Within r2SCANh, Sr4V2O4(Se2O5)(SeO3)4 (Fdd2) is found to have a lattice parameter along the a axis of 12.123 Å, a unit cell dimension b of 25.329 Å and a c-axis lattice parameter of 12.870 Å. In the lab, it shows a = 12.158, b = 25.161 Å (single crystal, 296 K, single-crystal X-ray diffraction, on the paper's own axes). Within r2SCANh, Ag6Mo10O33 (No. 2) is found to have a lattice parameter along the a axis of 7.511 Å, a unit cell dimension b of 8.204 Å, a c-axis lattice parameter of 11.275 Å, an α of 83.41 °, an angle between the a and c axes of 77.25 ° and a unit cell angle ∠(a, b) of 74.47 °. layered perovskite neodymium dititanate was studied in HSE06 hybrid DFT, where its lattice parameter along the a axis equals 7.640 Å, its unit cell dimension b equals 5.473 Å, its c-axis lattice parameter equals 13.118 Å and its angle between the a and c axes equals 98.44 °. In experiments on it, a = 7.67, b = 5.46, c = 12.99 Å (on the paper's own axes). Gd211 (No. 62) was studied in r2SCAN+U, where its lattice parameter along the a axis equals 12.294 Å, its unit cell dimension b equals 5.725 Å and its c-axis lattice parameter equals 7.236 Å. As measured, it has a = 12.321, b = 5.724, c = 7.226 Å (diffraction, on the paper's own axes). CoB (Pnma) was studied in PBE+D3, where its lattice parameter along the a axis equals 5.106 Å, its unit cell dimension b equals 3.040 Å and its c-axis lattice parameter equals 3.888 Å. As measured, it has a = 5.247, b = 3.045, c = 3.954 Å (Guinier powder XRD, on the paper's own axes). Within rVV10, monoclinic nickel diphosphide (No. 15) is found to have a lattice parameter along the a axis of 6.597 Å, a unit cell dimension b of 5.652 Å, a c-axis lattice parameter of 5.675 Å and an angle between the a and c axes of 119.32 °. In experiments on it, a = 6.374, b = 5.616, c = 5.629 Å (single crystal, 100 K, single-crystal X-ray diffraction, on the paper's own axes). Within HSE06 hybrid DFT, bcc cesium is found to have a lattice parameter along the a axis of 6.233 Å. Measurements on it find a = 6.13 Å (bcc, 298 K). Within r2SCAN+D4, antifluorite potassium sulfide is found to have a lattice parameter along the a axis of 7.382 Å. Measurements on K2S (Fm-3m) find a = 7.39 Å (fluorite, X-ray diffraction). alpha-niobium dioxide was studied in r2SCAN meta-GGA, where its lattice parameter along the a axis equals 13.728 Å and its c-axis lattice parameter equals 5.990 Å. In the lab, it shows a = 13.71, c = 5.985 Å (tetragonal, distorted rutile superstructure, X-ray diffraction). Within r2SCAN+D4, Ni2ZrAl (No. 225) is found to have a lattice parameter along the a axis of 6.070 Å. Measurements on it find a = 6.123 Å (Cu2MnAl type). magnesium tetraboride (No. 62) was studied in PBE0, where its lattice parameter along the a axis equals 5.444 Å, its unit cell dimension b equals 4.371 Å and its c-axis lattice parameter equals 7.419 Å. In the lab, it shows a = 5.464, b = 4.428, c = 7.472 Å (diffraction, on the paper's own axes). Fe2CoGa (F-43m) was studied in GGA-PBEsol, where its lattice parameter along the a axis equals 5.639 Å. thorium dioxide (No. 225) was studied in revTPSS, where its lattice parameter along the a axis equals 5.595 Å. In experiments on it, a = 5.597 Å (cubic). orthorhombic palladium diselenide was studied in r2SCAN+rVV10, where its lattice parameter along the a axis equals 5.772 Å, its unit cell dimension b equals 5.898 Å and its c-axis lattice parameter equals 7.707 Å. In the lab, it shows a = 5.741, b = 5.866, c = 7.691 Å (powder, on the paper's own axes). Rb4Ge(P2Se6)2 (No. 29) was studied in HSE06+D3, where its lattice parameter along the a axis equals 13.870 Å, its unit cell dimension b equals 7.157 Å and its c-axis lattice parameter equals 23.895 Å. When it is measured, a = 14.188, b = 7.357, c = 24.291 Å (293 K, diffraction, on the paper's own axes). rock salt strontium telluride was studied in r2SCAN0, where its lattice parameter along the a axis equals 6.695 Å. As measured, SrTe (Fm-3m) has a = 6.66 Å (NaCl type, 298 K).